Simulation summary

compound  space group  functional  volume [Å³ per atom]  measured
NbSSe  R3m  PBE+D3(BJ)  20  -
monoclinic BiSbTe3  P21/m, no. 11  PBE+D3(BJ)  32  -
tetragonal SnSi2Ge3  I-4m2, no. 119  DFT-PBEsol  24  -
WC-type MoC  -  DFT-PBEsol  10  -
rhombohedral lead titanium chloride (PbTiCl6)  R3, no. 146  DFT (LDA)  25  -
rhombohedral NaNCO  R3m, no. 160  DFT (LDA)  13  volume = 13.93 Å³/atom (diffraction)
orthorhombic titanium vanadium oxide (Ti3VO8)  C222, no. 21  DFT-PBEsol  11  -
rutile TiO2  P42/mnm  DFT-PBE  11  volume = 10.41 Å³/atom (diffraction)
hexagonal Y3LiS3Te2  P-62m, no. 189  DFT (LDA)  37  -
PbGeSi  C2  PET-MAD-S 1.6 (machine-learned potential)  27  -
wurtzite AlAs  P63mc, no. 186  DFT-PBEsol  23  AlAs (F-43m): volume = 22.67 Å³/atom (diffraction)
anatase IrO2  -  r2SCAN+D3(BJ)  12  IrO2 (P42/mnm): volume = 10.68 Å³/atom (diffraction)